First-principles data

tetragonal Al2GaN4Sc (space group P-42m), under an applied pressure of 15 GPa by DFT (PBEsol) (remark: without LO-TO splitting) -> top optical phonon 751 cm⁻¹
3R-tungsten disulfide, under an applied pressure of 0.5 GPa by GFN1-xTB (tight binding) (remark: without LO-TO splitting) -> top optical phonon 446 cm⁻¹ [expt.: WS2 (P63/mmc) at ambient pressure: highest zone-centre phonon = 438.3 cm⁻¹ (powder, 300 K, infrared reflectance)]
orthorhombic MoW (space group Cmmm), under uniaxial strain of +1.5% in the [001] direction, other dimensions fixed by MACE-MPA-0 (machine-learned potential) (remark: without LO-TO splitting) -> top optical phonon 214 cm⁻¹
trigonal AlGaIn4P6 (space group P3m1) by PET-OMAD-S (machine-learned potential) (remark: without LO-TO splitting) -> top optical phonon 423 cm⁻¹
cubic Ba2O6PbTi (space group Fm-3m) by MACE-MPA-0 (machine-learned potential) (remark: without LO-TO splitting) -> top optical phonon 691 cm⁻¹
Ru2B3 (space group P63/mmc), +0.5% biaxial strain in the (0001) plane by PET-MAD-S 1.6 (machine-learned potential) (remark: without LO-TO splitting) -> top optical phonon 722 cm⁻¹
CrI3, sheet by MACE-MPA-0 (machine-learned potential) (remark: without LO-TO splitting) -> top optical phonon 235 cm⁻¹
monoclinic GeO4Si (space group P21) by DFT (PBEsol) (remark: without LO-TO splitting) -> top optical phonon 1136 cm⁻¹
trigonal SeTeZn2 (space group P3m1), (0001) in-plane biaxial strain of +3% by Stillinger-Weber (force field) (remark: without LO-TO splitting) -> top optical phonon 301 cm⁻¹
tetragonal As2OSr4 (space group I4/mmm) by DFT-LDA (remark: without LO-TO splitting) -> top optical phonon 387 cm⁻¹
CaF2-type cobalt disilicide by PET-MAD-S 1.6 (machine-learned potential) (remark: without LO-TO splitting) -> top optical phonon 306 cm⁻¹
monoclinic AlAs2Ga2N (space group Cm) by PET-OMat-S (machine-learned potential) (remark: without LO-TO splitting) -> top optical phonon 646 cm⁻¹